Benchmark for Li2AgGe (R-3m)

Lattice constant c: calculated: DFT-PBE 43.09 Å | expt.: 42.71 Å (150 K, diffraction)
Volume: calculated: r2SCAN+rVV10 15 Å³/atom; DFT (r2SCAN) 15.2 Å³/atom; DFT-PBE 15.61 Å³/atom; SevenNet-l3i5 (machine-learned potential) 15.57 Å³/atom; PET-OMAD-S (machine-learned potential) 14.83 Å³/atom | expt.: 15.20 Å³/atom (150 K, diffraction)
Lattice constant a: calculated: DFT-PBE 4.48 Å | expt.: 4.442 Å (150 K, diffraction)